Calculated properties

Q: What does rev-vdW-DF2 give for Li2Tl2OBr2 in I4/mmm, No. 139?
A: The net spin moment is 0.00 Bohr magnetons per atom.

Q: What does DFT-r2SCAN give for the (011) surface of tungsten nickel boride (W2NiB2) in Immm, No. 71 (spin-unpolarized)?
A: The surface energy per unit area is 3.64 J/m^2.

Q: What does drift-diffusion with capture rates from HSE06-corrected PBE levels and PBE couplings give for the tellurium–gallium defect in 7-micron-thick silicon with a doping level of 1.5e15/cm³?
A: The log10 dark current is -21.7 A/cm².

Q: What does vdW-DF-cx give for IrTeI in P3m1, No. 156?
A: The cell volume per atom is 27.1 Å³/atom.

Q: What does DFT-r2SCAN give for hexagonal delafossite CuScO2?
A: The cell volume per atom is 12.7 Å³/atom.
Experimentally, CuScO2 (P63/mmc) has a volume of 12.79 Å³/atom (250 K, diffraction).

Task: estimate the r2SCAN+rVV10 result for quartz-type GeO2.
Answer: cell volume per atom 13.2 Å³/atom
Measurements on GeO2 (P3121) find a volume of 13.53 Å³/atom (diffraction).

Q: What does DFT-r2SCAN give for scandium zirconium titanium nitride (Sc2ZrTi2N5) in C2/m, No. 12?
A: The ΔEf is -2.02 eV/atom.

Q: What does DFT-PBE give for the H3CO–Si–Si(O)–CH3 surface dimer under +1% strain?
A: The combined strain and steric hindrance energy is 1.14 eV per dimer and the IP is 4.12 eV.

Task: estimate the DFT-r2SCAN result for Lu3Y2Pt2Pb in I-42m (remark: the magnetic order is undecided).
Answer: maximum atomic magnetic moment μ_max 0.04 Bohr magnetons, magnetisation μ0M 0.02 T and magnitude of the spin polarisation P at the Fermi energy 14 %

Task: estimate the DFT code (PBEsol) result for Si: the Si(001) surface with 1 B, 1 Cl and 2 H added, structure ddaa42.
Answer: energy change from the start -3.85 eV

Task: estimate the DFT-r2SCAN result for sodium tantalum nitride (NaTaN2) in R-3m, No. 166.
Answer: cell volume per atom 11.9 Å³/atom

Task: estimate the DFT-HSE06 result for Li12Te5I2 in R-3m, No. 166.
Answer: calculated direct band gap 4.00 eV

Q: What does DFT-PBEsol give for H/SH-functionalized Ge(111) (H:SH = 2:1, ε = −2%)?
A: The grafting energy E_graft is -0.116 eV per site.

Q: What does DFT-r2SCAN give for cesium rubidium fluoride (CsRb4F5) in I4/m, No. 87?
A: The EST(h⁺) is 0.99 eV and the ε_STH − ε_VBM is 4.08 eV.

Task: estimate the an optimally tuned hybrid (PBE-based, with a spin-orbit correction) result for antiperovskite Li3OBr in Pm-3m, No. 221.
Answer: calculated difference between the minimum direct gap and the fundamental gap with the optimally tuned hybrid functional 0.00 eV

Q: What does VASP (PBEsol with hybrid band edges) give for 1200 °C-grown Si with 10^19.45/cm³ In doping (remark: in holes, at the solubility limit)?
A: The doping limit in cm⁻³ (log10) is 17.37.

Q: What does DFT-r2SCAN give for intermetallic SmCu4Al8 in I4/mmm, No. 139?
A: The ΔEf is -0.35 eV/atom.

Task: estimate the DFT-PBE result for intermetallic Sr2Ir in P-3m1, No. 164.
Answer: ρ 5.25 g/cc, energy above the convex hull of competing phases 217 meV atom⁻¹, cohesive energy Ec 3.49 eV/atom and electronic density of states at the Fermi level N(EF) 0.69 per eV per atom

Q: What does DFT-r2SCAN give for intermetallic RhAuZn2 in I4/mmm, No. 139?
A: The calculated band gap is 0.00 eV.

Q: What does our DFT code (LDA) give for I/OH-functionalized Si(111) (I:OH = 2:1, ε = −1%)?
A: The grafting energy E_graft is -0.679 eV per site.

Q: What does HSE06+D3 give for Pb2Cu2Ge3O9 in P-1 (no spin)?
A: The calculated band gap is 2.58 eV.

Q: What does r2SCAN+rVV10 give for thallium copper rhodium selenide (TlCuRh2Se4) in R3m, No. 160?
A: The net spin moment is 0.00 Bohr magnetons per atom.

Q: What does DFT-r2SCAN give for NaAgO2 in C2/m?
A: The ΔEf is -0.79 eV/atom.

Q: What does DFT-r2SCAN give for the (101) surface of niobium iridium germanide (NbIrGe) in Pnma, No. 62?
A: The workfunction is 4.24 eV.